{"compound": "rhombohedral HI2Sc", "space_group": "No. 160", "method": "LDA+U", "directionally averaged hole effective mass (harmonic mean) [m_0]": 1.151}
{"compound": "tetragonal RuO2 (ruthenium(IV) oxide)", "space_group": "No. 136", "system": "-2% biaxial strain in the (001) plane", "method": "MACE-MPA-0 (machine-learned potential)", "cell volume per atom [A^3/atom]": 10.7, "expt.": "unstrained RuO2 (P42/mnm): volume 10.45 Å³/atom (diffraction)"}
{"compound": "tetragonal K4O5W", "space_group": "No. 79", "system": "+2% biaxial strain in the (110) plane", "method": "r2SCAN", "cell volume per atom [A^3/atom]": 18.0}
{"compound": "hexagonal Mg3Pd2Y", "space_group": "No. 191", "method": "HSE06", "remark": "without LO-TO splitting", "ω_max(Γ) [cm-1]": 416}
{"compound": "InGaO3", "space_group": "Cmc21", "system": "+2% biaxial strain in the (010) plane", "method": "r2SCAN+D3(BJ)", "conduction-band effective mass [m_0]": 0.22}
{"compound": "LuNi5", "space_group": "P6/mmm", "method": "PBEsol", "magnetization M [Bohr magnetons per atom]": 0.22}
{"compound": "monoclinic Ge2S2SeTe", "space_group": "No. 8", "method": "r2SCAN+rVV10", "ρ [g/cm3]": 4.942, "mean nearest-neighbour distance [Å]": 2.459, "unit cell dimension a [Å]": 14.14, "length of lattice vector b [Å]": 3.413, "c [Å]": 6.390, "angle β between the conventional lattice vectors a and c [°]": 115.0}
{"compound": "rhombohedral Mn4O12SrV3", "space_group": "No. 148", "method": "r2SCAN", "theoretical Eg sampled on the k-grid (possibly larger than the full-zone gap, set to 0 when less than 0.1 eV) [eV]": 0.00}
{"compound": "Mg4Pt3Cd", "space_group": "P4/mmm", "method": "vdW-DF-cx", "near-Fermi-level density of states (DOS, window half-width ≈ 0.2 eV) [states/eV per atom]": 0.317}
{"compound": "rhombohedral Nb6Pd7", "space_group": "No. 166", "method": "PBEsol", "ΔEf [eV per atom]": -0.19}
{"compound": "cubic H6PdRb2", "space_group": "No. 225", "system": "-1% biaxial strain in the (001) plane", "method": "MGGAC", "remark": "doubtful", "directionally averaged hole effective mass (harmonic mean) [m_0]": 3.959}
{"compound": "monoclinic Co2Pt", "space_group": "No. 12", "system": "spins up-down-up-down", "method": "r2SCAN", "largest on-site spin moment [Bohr magnetons]": 1.878}